1. TaZr₂S₆, neutral S vacancy (V_S) (next to 2 Ta and 1 Zr) in a sheet, 27-atom supercell: mBEEF (remark: doubtful) electronic density of states near the Fermi level (within about 0.4 eV) 0.327 states/eV per atom
2. Pd₃Ta (space group P2₁/m, No. 11): PET-MAD-S 1.6 (machine-learned potential) average volume per atom 15.2 Å^3/atom [observed: Pd3Ta (I4/mmm): volume 15.01 Å³/atom (diffraction)]
3. LiSbS (space group P2₁/m, No. 11), S-site Se (Se_S), 1-in-8 replacement: r²SCAN ΔE_sub 0.26 eV
4. GeSi4 (space group I-4m2): r²SCAN calculated width of the largest electronic gap close to EF 0.698 eV, calculated gap between the highest occupied and lowest unoccupied levels 0.698 eV [observed: Si0.8Ge0.2 (alloy, amorphous): optical gap 1.62 eV (film, hydrogenated (a-Si1-xGex:H), glow discharge)]
5. γ-Ni₂SiO₄, Si-site Na (Na_Si), 1-in-8 replacement: PBEsol+SOC cell spin magnetic moment 28.97 μ_B, maximum local spin moment 1.546 μ_B, maximum absolute local orbital moment 0.146 μ_B
6. Cu₃Sr (space group C2/m, No. 12), Sr-site Ca (Ca_Sr) (20-fold site), 1-in-9 replacement: HSEsol electronic density of states near the Fermi level (within about 0.4 eV) 0.353 states/eV per atom
7. Nb₂Te(110) surface (space group C2/m, No. 12), 10.2 Å thick layer: r²SCAN average distance from each atom to its closest neighbor 2.724 Å, film thickness measured between the outermost atomic centers 10.05 Å, minimum atomic pair distance r_min 2.574 Å
8. Ir2Co, (110) film, about 9 Å thick ({100} on the underlying cubic axes), with Fe for the outermost Co: HSE06 calculated bandgap energy 0.00 eV
9. PtSn₂HfSe₈ (space group Cm, No. 8): HSE06+D3 lattice parameter a 14.21 Å, length of lattice vector b 3.757 Å, lattice parameter c 12.76 Å, crystallographic density Dx 6.776 g/cm^3, average distance from each atom to its closest neighbor 2.598 Å, β angle of the conventional unit cell 116.6 °
10. Mo₃W₂Ta₃(010) surface (space group Immm, No. 71), 11.2 Å thick layer: PBEsol (remark: doubtful) electronic density of states near the Fermi level (within about 0.2 eV) 0.603 states/eV per atom
11. RhCo₃Mg₂Ca₄ (space group C2, No. 5): HISS calculated bandgap energy 0.00 eV
12. In4N2PSb (space group P1): LDA calculated bandgap energy 0.00 eV
13. HfCuAl2 (space group P4/mmm), neutral Hf vacancy, 32-atom cell: r2SCAN+SOC electronic density of states near the Fermi level (within about 0.4 eV) 0.389 states/eV per atom
14. TaMo (space group C2/m), (010) surface, 9.0 Å film: r2SCAN+SOC electronic density of states near the Fermi level (within about 0.2 eV) 0.804 states/eV per atom
15. PdCu2In (space group P4/mmm), Fe substituting for Cu, 1 in 16: PBEsol ΔE_sub 0.67 eV
16. Ga₂RuHf₆ (space group P6̄2m, No. 189), neutral Ga vacancy (V_Ga), 27-atom supercell: r²SCAN electronic density of states near the Fermi level (within about 0.4 eV) 0.941 states/eV per atom
17. Bi₂LaLi₂Na (space group C2/m, No. 12), neutral Bi vacancy (V_Bi), 24-atom supercell: DD-PBE0 calculated width of the largest electronic gap close to EF 0.428 eV, calculated gap between the highest occupied and lowest unoccupied levels 0.000 eV
18. TiCdNa₂O₄ (space group I4̄, No. 82): PBEsol calculated bandgap energy 2.77 eV
19. AlCuZr (space group P6̄m2, No. 187): r2SCAN+SOC formation energy -0.43 eV/atom
20. Cd₂MgSSe₂ (space group P3m1, No. 156), Se-site Bi (Bi_Se) (next to 3 Cd and 3 Mg), 1-in-18 replacement: PBEsol ΔE_sub 2.81 eV
21. ordered In₀.₆Al₀.₄N (space group Imm2, No. 44), neutral Al vacancy (V_Al), 30-atom supercell: HSE06 calculated width of the largest electronic gap close to EF 0.500 eV, calculated gap between the highest occupied and lowest unoccupied levels 0.500 eV, cell spin magnetic moment 3 μ_B, maximum local spin moment 0.702 μ_B [observed: In0.6Al0.4N (alloy, P63mc): optical gap 2.3 eV (film, 298 K, apparent gap, high residual carrier concentration, optical transmittance)]
22. In₂ZnSc(001) surface (space group Cmcm, No. 63), 9.9 Å thick layer: r2SCAN+rVV10 vacuum work function 4.06 eV
23. Ga₂ZnIr₃(110) surface (space group P4/mmm, No. 123), 6.4 Å thick layer: HSE06 (remark: doubtful: it includes the strain energy of another functional's geometry) surface energy per unit area 1.98 J m⁻²
24. Ca2LaTaN4 (space group Pmn21), neutral N vacancy (site 2 of 3), 32-atom cell: HSE06 calculated width of the largest electronic gap close to EF 1.093 eV, calculated gap between the highest occupied and lowest unoccupied levels 0.648 eV, cell spin magnetic moment 1 μ_B, maximum local spin moment 0.089 μ_B
25. WCr5 (space group C2/m), (110) surface, 11.0 Å film: vdW-DF-cx (remark: doubtful: it includes the strain energy of another functional's geometry) surface energy per unit area 3.89 J m⁻²
26. GdH₃ (space group P3̄c1, No. 165), neutral H vacancy (V_H) (12-fold site), 24-atom simulation cell, Gd-rich chemical potentials: HSE06 (remark: doubtful: it includes the strain energy of another functional's geometry) formation energy E_f 0.03 eV
27. ScCuIn (space group P-62m): HSE06 electronic density of states near the Fermi level (within about 0.2 eV) 0.276 states/eV per atom
28. AlPtRuMo₅ (space group Pmm2, No. 25): LDA electronic density of states near the Fermi level (within about 0.4 eV) 0.629 states/eV per atom
29. Pd₂WNbSi₂(010) surface (space group P2₁/m, No. 11), 7.4 Å thick layer: vdW-DF-cx (remark: doubtful: it includes the strain energy of another functional's geometry) surface energy per unit area 2.67 J m⁻²
30. chalcopyrite AgAlSe2 (space group I-42d): HSE06 crystallographic density Dx 4.914 g/cm^3, average distance from each atom to its closest neighbor 2.466 Å, lattice parameter a 6.007 Å, lattice parameter c 10.97 Å, mean nearest-neighbour (NN) distance of selenium for a coordination number of 4 2.535 Å [observed: density 5.07 g/cm³ (chalcopyrite, X-ray), a = 5.968 Å]
31. SrPdAgSi2 (space group I-4m2), (100) surface, 8.7 Å film: r²SCAN average distance from each atom to its closest neighbor 2.574 Å, film thickness measured between the outermost atomic centers 6.744 Å, minimum atomic pair distance r_min 2.343 Å
32. Al₂CuSc₃(101) surface (space group P4/mmm, No. 123), 12.3 Å thick layer: PBEsol vacuum work function 3.55 eV